PW91 predicts that CoPtNi in P3m1, trigonal has a total magnetic moment per atom of 0.91 μ_B/atom.

PBE+U gives Fe4O3F5 in Cmcm (remark: not the ground state) a total magnetic moment per atom of 1.58 μ_B/atom.

In the lab, Fe0.3333Co0.3333Ni0.3333 (alloy, Fm-3m) shows a saturation moment per atom of 1.7 μB (5 K, SQUID magnetometry). SCAN predicts that FeCoNi in I4mm, tetragonal has a total magnetic moment per atom of 1.72 μ_B/atom.

PBE+D3(BJ) predicts that NbMo2ReS8 in P-6m2 has a total magnetic moment per atom of 0.03 μ_B/atom.

PBE predicts that CaMn2Ge2 in I4/mmm has a total magnetic moment per atom of 0.89 μ_B/atom.

PBEsol gives Ti2MoCo in P4/mmm (remark: doubtful) a total magnetic moment per atom of 0.04 μ_B/atom.

LDA gives FeSb in P63/mmc (spins alternating (0001) planes) a total magnetic moment per atom of 0.00 μ_B/atom.

PBEsol predicts that Fe2RuGa in Fm-3m, cubic has a total magnetic moment per atom of 1.30 μ_B/atom.

r2SCAN gives TiNbN2 in P-6m2 a total magnetic moment per atom of 0.24 μ_B/atom.

PBE gives BaTi2ZrO6 in R32, rhombohedral (under an applied pressure of 6 GPa) a total magnetic moment per atom of 0.16 μ_B/atom.

PBEsol gives Tl2MnGeTe4 in I-42m (+2.4% biaxial strain in the (001) plane, other dimensions held) a total magnetic moment per atom of 0.00 μ_B/atom.

PBEsol predicts that Na2Ti2Sb2O in I4/mmm, tetragonal (-2.4% (001) biaxial strain) has a total magnetic moment per atom of 0.00 μ_B/atom.

LDA predicts that La3GdO6 in P3m1, trigonal has a total magnetic moment per atom of 0.70 μ_B/atom.

LDA (VWN) gives VSnSe4 in P-3m1, trigonal a total magnetic moment per atom of 0.18 μ_B/atom.

Experimentally, YCo4B (P6/mmm) has a saturation moment per atom of 0.45 μB (4.2 K, magnetization isotherms up to 9 T). r2SCAN gives YCo4B in P6/mmm, hexagonal a total magnetic moment per atom of 0.75 μ_B/atom.

As measured, unstrained Fe0.2Co0.8 (alloy) has a saturation moment per atom of 1.95 μB. PBEsol gives FeCo4 in I4/mmm, tetragonal (+2% strain along the [100] axis, no transverse cell relaxation) a total magnetic moment per atom of 1.78 μ_B/atom.

PBE+U gives Li4Sc3Mn3O12 in F222 a total magnetic moment per atom of 0.46 μ_B/atom.

r2SCAN predicts that MoFeB2 in I41md has a total magnetic moment per atom of 0.52 μ_B/atom.

When FeSi (phase not stated) is measured, the saturation moment per atom is 0.1 μB (5 K, disordered alloy, per Fe atom, magnetisation measurements). revPBE gives FeSi in C2/m a total magnetic moment per atom of 0.55 μ_B/atom.

Measurements on CuCr2S4 (Fd-3m) find a saturation moment per atom of 0.657 μB (spinel, 4.5 K). PBEsol predicts that spinel CuCr2S4 (starting from the Fd-3m phase) has a total magnetic moment per atom of 0.72 μ_B/atom.

r2SCAN predicts that LiCoAlF6 in P-31c has a total magnetic moment per atom of 0.00 μ_B/atom.

r2SCAN+rVV10 predicts that Fe2CoNiB4 in Pm (remark: doubtful) has a total magnetic moment per atom of 0.19 μ_B/atom.

PBEsol gives a free-standing 2D crystal of CrPCl (+2% in-plane uniaxial strain perpendicular to the shortest lattice vector) a total magnetic moment per atom of 0.67 μ_B/atom.

Experimentally, unstrained Fe1.5Co1.5Si (alloy, Fm-3m) has a saturation moment per atom of 1.405 μB (1.8 K, SQUID magnetometry). LDA predicts that Fe3Co3Si2 in R3m, rhombohedral (-1.5% (0001) biaxial strain) has a total magnetic moment per atom of 1.31 μ_B/atom.

PBE predicts that Mo3Fe3AlGe in Pm, monoclinic has a total magnetic moment per atom of 0.76 μ_B/atom.

As measured, Fe3C (Pnma) has a saturation moment per atom of 1.2 μB (cementite, 291 K, average per Fe atom at 18 C). revPBE predicts that Fe3C in Pnma has a total magnetic moment per atom of 1.38 μ_B/atom.

PBE predicts that Zr3Co2Ge3 in Cmcm has a total magnetic moment per atom of 0.09 μ_B/atom.

WC predicts that NiCo5Pd2 in P3m1, trigonal (+3% (0001) biaxial strain) has a total magnetic moment per atom of 1.18 μ_B/atom.

rVV10 predicts that VSnAs2Cl2 in P2/m, monoclinic (under an applied pressure of 1 GPa) has a total magnetic moment per atom of 0.14 μ_B/atom.

PBEsol gives VO2 in I4_1/amd, tetragonal a total magnetic moment per atom of 0.33 μ_B/atom.

LDA gives RbMnTe2 in I-4m2, tetragonal a total magnetic moment per atom of 1.00 μ_B/atom.

LDA gives BiMnS3 in C2/m, monoclinic a total magnetic moment per atom of 0.00 μ_B/atom.